Simulation summary

| crystal | symmetry | case | theory | remark | result | lab value |
|---|---|---|---|---|---|---|
| Nb2Ta2C3 | R3m | - | PBEsol+DMFT | - | largest paramagnetic-state d-shell local moment at long times 0.045 μB; maximum equal-time d-shell moment 1.665 μB; quasi-particle mass in units of the bare band mass 1.041 | - |
| ordered ScTe0.5S0.5 | R-3m | - | PBEsol | - | N(E) within ~0.2 eV of E_F 0.461 states/eV per atom; average band velocity magnitude at E_F 2.866 10⁵ m/s; Hill-averaged shear modulus G_H 47.66 GPa; Young's modulus (Voigt–Reuss–Hill average) 121.0 GPa; C11 144.1 GPa; C12 53.44 GPa | - |
| Hf4CN3 | Pmmm | - | r2SCAN | - | incompressibility 280 GPa | - |
| PtIrW2 | Pmmm | - | HSE06 | - | theoretical E_g 0.00 eV | - |
| PbSi3C3Sn | Pm | ε_biax = -1% in the (001) plane | LDA | - | V/N 14.9 Å³/atom | - |
| Bi4O7 | P-1 | ε_biax = -2% in the (001) plane | r2SCAN | - | V/N 15.2 Å³/atom | unstrained Bi4O7 (P-1): volume 15.47 Å³/atom (diffraction) |
| Ga2MgGeN4 | I-4 | - | PET-MAD-S 1.6 (machine-learned potential) | - | enthalpy of formation -0.68 eV per atom | - |
| IrCr3N | Pm-3m | - | r2SCAN+rVV10 | - | N(E) within ~0.4 eV of E_F 1.145 states/eV per atom | - |
| SnTiS4 | P-3m1 | ε_biax = +2.25% in the (0001) plane | PBEsol+DMFT | - | largest paramagnetic-state d-shell local moment at long times 0.015 μB; maximum equal-time d-shell moment 1.412 μB | - |
| AlPd6Ta | P4/mmm | - | AM05 | - | N(E) within ~0.2 eV of E_F 0.121 states/eV per atom | - |
| Ag3K2RbSb2 | R-3m | - | r2SCAN | - | unit-cell parameter a 6.201 Å; lattice parameter c 22.91 Å; calculated density 4.771 g/cm3; average nearest-neighbor distance ⟨d_NN⟩ 3.094 Å | - |
| Ca4CsP2As | P4/mmm | - | PET-MAD-S 1.6 (machine-learned potential) | - | V/N 34.4 Å³/atom | - |
| ordered ZrS1.5Se0.5 | C2/m | - | r2SCAN+D3(BJ) | - | unit-cell parameter a 16.02 Å; length of lattice vector b 3.705 Å; lattice parameter c 12.40 Å; calculated density 4.110 g/cm3; average nearest-neighbor distance ⟨d_NN⟩ 2.571 Å; lattice parameter β (conventional cell) 128.3 degrees | - |
| Ba2RbO6At | R-3 | - | HSE06 | - | enthalpy of formation -1.68 eV per atom | - |
| SrMgCu2Ga2 | P-3m1 | - | r2SCAN+SOC | - | enthalpy of formation -0.33 eV per atom | - |
| ordered Mg0.2Zn0.8Se0.2Te0.8 | Imm2 | uniaxial strain ε = +2.4% along [001] | M06-SX | - | theoretical E_g 2.29 eV | - |
| AgPdSrBa | Amm2 | ε_biax = -1% in the (001) plane | r2SCAN | - | distance from Sr to its farthest first-shell neighbor 3.583 Å; lattice strain Δd/d_0 of the (001) planes 1.020 % | - |
| InYRbCsO4 | P2/m | - | r2SCAN+D3(BJ) | - | hole conductivity effective mass (directional harmonic mean) 1.181 m₀ | - |
| PtSrGe3 | I4mm | - | r2SCAN | without LO-TO splitting | highest Γ-point phonon frequency 229 cm^-1 | - |
| LiIBr2 | P63/mmc | uniaxial strain ε = +1% along [1-100] | r2SCAN | doubtful | relative permittivity ε_r (electronic contribution, averaged over directions) 4.412; n_avg (long-wavelength limit, mean over directions) 2.101 | - |
| WCrCl2F4 | C2/m | - | r2SCAN | - | magnetization M 0.21 μ_B/atom | - |
| Y2SrF8 | C2/m | uniaxial strain ε = -1.5% along [001] | rev-vdW-DF2 | - | strain energy 1.283 meV atom⁻¹; tension-positive uniaxial stress -2.036 GPa | - |
| indium oxide (In2O3) | P63/mmc | - | r2SCAN | - | calculated density 6.872 g/cm3; average nearest-neighbor distance ⟨d_NN⟩ 2.126 Å; unit-cell parameter a 3.517 Å; lattice parameter c 12.53 Å; d_avg (In site to first-shell neighbours) 2.174 Å | In2O3 (D5_3, Ia-3): density 7.179 g/cm³ |
| Sr2LuPO6 | Fm-3m | - | r2SCAN | doubtful | hole conductivity effective mass (directional harmonic mean) 1.567 m₀ | - |
| CdSnSeO6 | P312 | - | evGW0@r2SCAN | - | theoretical E_g 3.40 eV | - |
| ordered Ba0.25Sr0.75AgSb | C2/m | - | PBEsol | without LO-TO splitting | highest Γ-point phonon frequency 169 cm^-1 | - |
| Cd3Hg2S4Te | R3m | - | PBEsol | - | V/N 26.6 Å³/atom | - |
| AuRb4Br3 | Cmmm | - | r2SCAN | - | largest normal-mode wavenumber at the simulation cell's Brillouin-zone center 92.03 cm^-1 | - |
| ordered Cd0.25Hg0.75Te | R3m | pressurized to 1 GPa | HISS | - | theoretical E_g 0.61 eV | - |
| AgAuCa2 | P4/mmm | - | PBEsol | - | Debye temperature Θ_D from the average sound velocity 205.9 K | - |
| CuTiSc | P4/nmm | - | BEEF-vdW | - | theoretical E_g 0.00 eV | - |
| ordered AlP0.6As0.4 | Cm | - | DD-RSH-CAM | - | theoretical E_g 2.35 eV | - |